Computed values

compound, symmetry, system, functional, remark, result, expt.
CsMg3ZnPAs2, Pmm2, "(010) biaxial strain, ε = -0.5%", DFT (r2SCAN), -, harmonic mean of the directional hole effective masses 0.457 mₑ; median optical transition energy E_med 4.429 eV; strain energy per atom 0.381 meV atom⁻¹; avg. in-plane stress (+ = tension) -0.417 GPa, -
CuIn5, P4/mmm, "(100) biaxial strain, ε = -3%", DFT (PBEsol), -, electronic DOS in a window of about ±0.2 eV centered on the Fermi energy 0.428 states/eV per atom; strain energy per atom 7.784 meV atom⁻¹; avg. in-plane stress (+ = tension) -2.043 GPa, -
Pb2GeBeTe4, Cmmm, -, PET-OMat-S (machine-learned potential), -, average volume per atom 31.4 Å³/atom, -
Pd6Si, P4/mmm, -, GFN1-xTB (tight binding), -, average volume per atom 16.0 Å³/atom, -
Ac2HfN2Te2, I4/mmm, -, DFT (r2SCAN), -, harmonic mean of the directional hole effective masses 0.303 mₑ; median optical transition energy E_med 5.003 eV, -
Ga5NAs3Sb, R3m, -, DFT (r2SCAN), -, electronic DOS in a window of about ±0.2 eV centered on the Fermi energy 0.072 states/eV per atom, -
InAl2B2BiSb4, Imm2, -, MACE-MPA-0 (machine-learned potential), -, bulk modulus K 54 GPa, -
Ti4FeAu3, P4/mmm, "(110) biaxial strain, ε = +0.75%", EAM (force field), -, strain energy per atom 0.552 meV atom⁻¹; avg. in-plane stress (+ = tension) 0.618 GPa, -
LiCoO2, P63/mmc, -, AM05, -, bulk modulus K 161 GPa, "LiCoO2 (R-3m): bulk modulus 149 GPa (powder, high-pressure X-ray diffraction)"
orthorhombic ZnSiN2, Pna21, -, DFT (PBEsol), -, median optical transition energy E_med 8.531 eV, -
CdMoF6, R-3, "(0001) biaxial strain, ε = -1.6%", hybrid DFT (HSE06), doubtful: it relaxed to a cell whose proportions differ from the given one's by over 8%, calculated Eg 2.31 eV, -
TaRuCo2, I4/mmm, "(001) biaxial strain, ε∥ = +1.6%, ε⊥ = 0", DFT-LDA, -, electronic DOS in a window of about ±0.2 eV centered on the Fermi energy 0.941 states/eV per atom; mean Fermi speed 2.707 10⁵ m/s, -